Task: estimate the DFT (PBEsol) result for Al₂InAsP₂ in P3m1, No. 156 (remark: without LO-TO splitting).
Answer: highest-frequency Γ mode without LO–TO splitting 428 1/cm

Q: What does DFT (PBEsol) give for Zn₇CdS₅Se₃ in P3m1, No. 156 (remark: without LO-TO splitting)?
A: The highest-frequency Γ mode without LO–TO splitting is 332 1/cm.

Task: estimate the PET-MAD-S 1.6 (machine-learned potential) result for In₂Au₄La in I4/mmm, No. 139 (remark: without LO-TO splitting).
Answer: highest-frequency Γ mode without LO–TO splitting 201 1/cm

Q: What does DFT (r2SCAN) give for Co₂TaMg in P4/mmm, No. 123 ((001) biaxial strain, ε_∥ = +1.6%, ε_⊥ = 0) (remark: without LO-TO splitting)?
A: The highest-frequency Γ mode without LO–TO splitting is 289 1/cm.

Task: estimate the MACE-MPA-0 (machine-learned potential) result for WZrHf₂N₄ in P3m1, No. 156 (remark: without LO-TO splitting).
Answer: highest-frequency Γ mode without LO–TO splitting 557 1/cm

Task: estimate the DFT (PBEsol) result for Ni₂RuW in P4/mmm, No. 123 (remark: without LO-TO splitting).
Answer: highest-frequency Γ mode without LO–TO splitting 257 1/cm

Task: estimate the DFT (r2SCAN) result for GaCuPdIr in F4̄3m, No. 216 (under 2.5 GPa pressure) (remark: without LO-TO splitting).
Answer: highest-frequency Γ mode without LO–TO splitting 218 1/cm

Q: What does DFT (PBEsol) give for ordered Si₀.₁₂₅Ge₀.₈₇₅ in Pmm2, No. 25 (remark: without LO-TO splitting)?
A: The highest-frequency Γ mode without LO–TO splitting is 385 1/cm.

Task: estimate the DFT (PBEsol) result for Pt₂Ge in I4/mmm, No. 139 (remark: without LO-TO splitting).
Answer: highest-frequency Γ mode without LO–TO splitting 232 1/cm

Task: estimate the PET-OMAD-S (machine-learned potential) result for Ag2GaAlO4 in Pnnm (remark: without LO-TO splitting).
Answer: highest-frequency Γ mode without LO–TO splitting 708 1/cm

Q: What does DFT (PBEsol) give for Ga₂MnSe₄ in I4̄, No. 82 (remark: without LO-TO splitting)?
A: The highest-frequency Γ mode without LO–TO splitting is 245 1/cm.
When it is measured, the highest zone-centre phonon is 255.3 cm⁻¹ (single crystal, 295 K, polarised Raman).

Task: estimate the PET-OMat-S (machine-learned potential) result for RhAlMo₂ in Cmmm, No. 65 (remark: without LO-TO splitting).
Answer: highest-frequency Γ mode without LO–TO splitting 341 1/cm